r2SCAN+rVV10 predicts that monoclinic ordered BaTe0.25Se0.25S0.5 in #10 has a calculated band gap of 2.04 eV.
r2SCAN meta-GGA predicts that cubic TaNb6Pt in #200 has a calculated band gap of 0.00 eV.
HSE06 hybrid DFT predicts that orthorhombic TlGd2CuS4 in #63 has a calculated band gap of 1.73 eV.
HSE06 hybrid DFT predicts that trigonal NaMg2RhH8 in #164 has a calculated band gap of 2.76 eV.
HSE06 hybrid DFT gives monoclinic Ag2HgRuF8 in #10 a calculated band gap of 2.41 eV.
HSE06 hybrid DFT predicts that triclinic BaHfSe3 in #2 has a calculated band gap of 0.62 eV.
HSE06 hybrid DFT gives orthorhombic CsCaRhF6 in #74 a calculated band gap of 3.37 eV.
As measured, MoN (P63mc) has a band gap of 0 eV (a metal, no gap). HSE06 hybrid DFT gives δ-MoN in #186 a calculated band gap of 0.00 eV.
HSE06 hybrid DFT predicts that CsTlI4 in P21/c has a calculated band gap of 1.98 eV.
r2SCAN meta-GGA gives orthorhombic ScTi3 in #25 a calculated band gap of 0.00 eV.
HSE06 hybrid DFT predicts that monoclinic Li2PuGeSe4 in #10 (remark: HSE06 closes the semilocal gap, though in our runs on magnetic salts it nearly always widened so narrow a gap, so its electrons may have settled in another state) has a calculated band gap of 0.00 eV.
HSE06 hybrid DFT predicts that monoclinic C15H10AgN5O4 in #4 has a calculated band gap of 3.34 eV.
HSE06 hybrid DFT predicts that triclinic C13H15ClMoO3 in #2 has a calculated band gap of 3.26 eV.
HSE06 hybrid DFT predicts that monoclinic BaAgMgF7 in #14 has a calculated band gap of 2.88 eV.
HSE06 hybrid DFT gives LaEuCuO4 in I4mm a calculated band gap of 2.37 eV.
In experiments on SiC (6H, P63mc), the band gap is 3.02 eV (298 K). r2SCAN meta-GGA predicts that 27H-SiC in P3m1 has a calculated band gap of 2.33 eV.